{"formula": "MoS2", "case": "2D form", "xc": "DFT (PBEsol)", "remark": "without LO-TO splitting", "highest zone-center phonon frequency [cm⁻¹]": 472}
{"formula": "ZnSn2F6", "sg": "#71", "xc": "PET-MAD-S 1.6 (machine-learned potential)", "remark": "without LO-TO splitting", "highest zone-center phonon frequency [cm⁻¹]": 441}
{"formula": "ZnMgO2", "sg": "#156", "case": "(0001)-plane biaxial strain: +2%, cell clamped out of plane", "xc": "rigid-ion Morse (force field)", "remark": "without LO-TO splitting", "highest zone-center phonon frequency [cm⁻¹]": 605}
{"formula": "cubic perovskite TiSrO3", "case": "biaxially strained by +1.5% in the (001) plane", "xc": "DFT (PBE)", "remark": "without LO-TO splitting", "highest zone-center phonon frequency [cm⁻¹]": 508, "experiment": "unstrained TiSrO3 (cubic perovskite, Pm-3m): highest zone-centre phonon 546 cm⁻¹ (earlier experimental reports)"}
{"formula": "Li3As", "sg": "#225", "xc": "DFT (PBE)", "remark": "without LO-TO splitting", "highest zone-center phonon frequency [cm⁻¹]": 373}
{"formula": "TaRuCoAl", "sg": "P4mm", "case": "+1.5% biaxial strain in the (001) plane, other dimensions held", "xc": "DFT (PBEsol)", "remark": "without LO-TO splitting", "highest zone-center phonon frequency [cm⁻¹]": 364}
{"formula": "rock-salt AgCl", "xc": "r²SCAN+D4", "remark": "without LO-TO splitting", "highest zone-center phonon frequency [cm⁻¹]": 122, "experiment": "highest zone-centre phonon 119 cm⁻¹ (25 K, far-infrared reflection)"}
{"formula": "ZrMgO3", "sg": "#38", "xc": "DFT (LDA)", "remark": "without LO-TO splitting", "highest zone-center phonon frequency [cm⁻¹]": 720}
{"formula": "Ga2BeO4", "sg": "#11", "case": "biaxially strained by +2.4% in the (001) plane", "xc": "GFN1-xTB (tight binding)", "remark": "without LO-TO splitting", "highest zone-center phonon frequency [cm⁻¹]": 665}
{"formula": "AlB2", "sg": "#191", "xc": "DFT (r2SCAN)", "remark": "without LO-TO splitting", "highest zone-center phonon frequency [cm⁻¹]": 1005, "experiment": "highest zone-centre phonon 980 cm⁻¹ (hexagonal AlB2-type, Raman scattering)"}
{"formula": "MoWS2Se2", "sg": "#187", "case": "biaxially strained by +1% in the (0001) plane", "xc": "r²SCAN+D3(BJ)", "remark": "without LO-TO splitting", "highest zone-center phonon frequency [cm⁻¹]": 457}
{"formula": "BaHfSn2O7", "sg": "Imma", "xc": "PET-OMat-S (machine-learned potential)", "remark": "without LO-TO splitting", "highest zone-center phonon frequency [cm⁻¹]": 830}
{"formula": "CaPbSn2O6", "sg": "I-42m", "xc": "MACE-MPA-0 (machine-learned potential)", "remark": "without LO-TO splitting", "highest zone-center phonon frequency [cm⁻¹]": 689}
{"formula": "WTi", "sg": "#65", "xc": "MACE-MPA-0 (machine-learned potential)", "remark": "without LO-TO splitting", "highest zone-center phonon frequency [cm⁻¹]": 220}
{"formula": "GaIn2NAs2", "sg": "#156", "xc": "PET-OMAD-S (machine-learned potential)", "remark": "without LO-TO splitting", "highest zone-center phonon frequency [cm⁻¹]": 507}
{"formula": "AlN", "case": "2D form", "xc": "DFT (PBE)", "remark": "without LO-TO splitting", "highest zone-center phonon frequency [cm⁻¹]": 856}
{"formula": "Ge3Si", "sg": "#186", "case": "applied [0001]–[1-100] shear of +4.5%", "xc": "DFT (r2SCAN)", "remark": "without LO-TO splitting", "highest zone-center phonon frequency [cm⁻¹]": 406}
{"formula": "CsCl-type InRh", "sg": "Pm-3m", "xc": "DFT (PBEsol)", "remark": "without LO-TO splitting", "highest zone-center phonon frequency [cm⁻¹]": 179}
{"formula": "MoTe2", "case": "2D form, biaxial strain ε_∥ = +1.2%", "xc": "DFT (PBEsol)", "remark": "without LO-TO splitting", "highest zone-center phonon frequency [cm⁻¹]": 294}
{"formula": "Mg2SSe", "sg": "#115", "xc": "DFT (PBE)", "remark": "without LO-TO splitting", "highest zone-center phonon frequency [cm⁻¹]": 320}
{"formula": "dhcp Al", "xc": "DFT (PBE)", "remark": "without LO-TO splitting", "highest zone-center phonon frequency [cm⁻¹]": 307}
{"formula": "MoNbTiN3", "sg": "#156", "xc": "SevenNet-0 (machine-learned potential)", "remark": "without LO-TO splitting", "highest zone-center phonon frequency [cm⁻¹]": 569}
{"formula": "PdMoGe2", "sg": "#4", "xc": "PET-OMat-S (machine-learned potential)", "remark": "without LO-TO splitting", "highest zone-center phonon frequency [cm⁻¹]": 268}
{"formula": "InS", "sg": "#12", "case": "biaxially strained by +2% in the (010) plane", "xc": "DFT (LDA)", "remark": "without LO-TO splitting", "highest zone-center phonon frequency [cm⁻¹]": 286, "experiment": "unstrained InS (Pnnm): highest zone-centre phonon 317.6 cm⁻¹ (single crystal, 300 K, Raman scattering)"}